Er6MnBi2 in P-62m, (11-20) surface / r2SCAN / surface energy 0.96 J/m²
ZnGa₂SnAs₄ in I4̄2m / r2SCAN+rVV10 / average volume per atom 23.7 Å³/atom
Fe4O5 in Cmcm / r2SCAN+U / average volume per atom 10.0 Å³/atom [experimental value: volume = 9.94 Å³/atom (diffraction)]
O3-LiMoO₂ / r2SCAN / crystal elongation from the Wulff construction 1
stannite CuZn₂GaS₄ / r2SCAN+rVV10 / volumetric mass density 4.31 g cm⁻³ / energy relative to competing phases 3 meV per atom / energy of cohesion 3.68 eV atom⁻¹
Rb₁₆K₇MgRh₈Cl₄₈ in Cm / HSEsol / computed band gap 2.16 eV
BaPt in P6₃/mmc / PBEsol / total magnetic moment per atom 0.00 Bohr magnetons per atom
SrCu₂Ga (0001) surface in R3̄m / r2SCAN / ΔE_ads of undissociated NH₃ at the r²SCAN level -0.63 eV
stillwellite-type BaBPO₅ / r2SCAN / bulk modulus K 89 GPa
Cu₂HgSiSeS₃ (010) surface in Cm / the study of adsorption in HSE06 (starting from r2SCAN's structures) (remark: at this coverage) / E_ads(H) from HSE06 0.47 eV
Cu₇AuIn₈Te₁₆ (112) surface in I4̄ / r2SCAN / surface energy 0.37 J/m²
CrSn₂₄Ge₇Te₃₂ in R3m / r2SCAN+rVV10 / bulk modulus K 36 GPa
La₁₇MnSn₆O₃₆ in P1 / r2SCAN (remark: the magnetic order is undecided) / max. atomic moment 3.98 μ_B / magnetization 0.05 T / energy by which FM order is favored over the best competing order 0.0 meV per magnetic atom
Fe6AlGe in R-3m / r2SCAN / average volume per atom 12.0 Å³/atom
NaAlSe₂ in I4/mcm / r2SCAN / computed lowest direct bandgap 3.28 eV
ScFeSi (102) surface in Pnma / r2SCAN / surface energy 1.90 J/m²
La₂₇MgIr₁₇ in P1 / r2SCAN / average volume per atom 27.1 Å³/atom
BaTe₂O₆ in Cmcm / the study of doping limits (r2SCAN, against HSE06's band edges) / upper limit of the Fermi level under n-type doping, measured down from the CBM 0.71 eV / p-type doping limit relative to the valence band maximum 1.02 eV
NbSeS in P3̄m1 / r2SCAN+rVV10 (remark: the magnetic order is undecided) / total magnetic moment per atom 0.28 Bohr magnetons per atom
Co3OsO8 in Immm / r2SCAN (remark: the magnetic order is undecided) / max. atomic moment 0.41 μ_B / magnetization 0.10 T / abs((N_↑ − N_↓)/(N_↑ + N_↓)) at EF 50 % / energy by which FM order is favored over the best competing order -1 meV per magnetic atom
Ni₃Zn in Pm3̄m, neutral Ni-site vacancy (VNi), Ni-rich growth conditions / r2SCAN / formation energy 1.41 eV
Zn₂Fe₃CrO₈ (112̄3) surface in R3̄m / r2SCAN+U / surface energy 1.60 J/m²
Hf₂Ti₃N₄ in P3̄m1 / revTPSS / formation energy from the elements -1.66 eV atom⁻¹
Nowotny phase Nb₅Si₃N (112̄1) surface / r2SCAN / surface energy 2.34 J/m²
LiMn₂F₇ in C2/c / r2SCAN+U / volumetric mass density 3.63 g cm⁻³ / energy relative to competing phases 13 meV per atom
Sm3ScO6 in R-3 / r2SCAN / volumetric mass density 6.52 g cm⁻³ / energy relative to competing phases 5 meV per atom
Ni3Ge2O5(OH)4 in P31m, (11-23) surface / r2SCAN+U+rVV10 (remark: may be polar) / surface energy 1.06 J/m²
LaCoGe in P4/nmm, (001) surface / r2SCAN / energy of hydrogen adsorption with the regularized-restored SCAN (r²SCAN) functional -0.013 eV / ΔE_ads(CO) at the r²SCAN level -0.90 eV / r2SCAN adsorption energy of H relative to that of CO 0.88 eV
Lu₂Ni₂GaGe₃ in Immm / r2SCAN / surface energy of the most stable facet and termination 1.15 J/m² / work function of the most stable termination of the lowest-energy surface 4.37 eV
Pb₇Bi₄Se₁₃ in C2/m / HSE06 / computed lowest direct bandgap 0.95 eV / computed fundamental gap including spin–orbit effects 0.33 eV [experimental value: band gap = 0.23 eV (diffuse reflectance), band gap = 0.29 eV (monoclinic)]
Dy₆IrO₁₂ in R3̄ / r2SCAN+rVV10 / average volume per atom 13.3 Å³/atom
GaAlSb₂ in R3m / a search for surface states (r2SCAN+rVV10) (remark: may differ on a face or cut of like energy) / computed intrusion of empty surface bands into the bulk gap 0.00 eV / computed in-gap extent of occupied surface states above the bulk VBM 0.00 eV / computed portion of the bandgap spanned by surface states 0.00 eV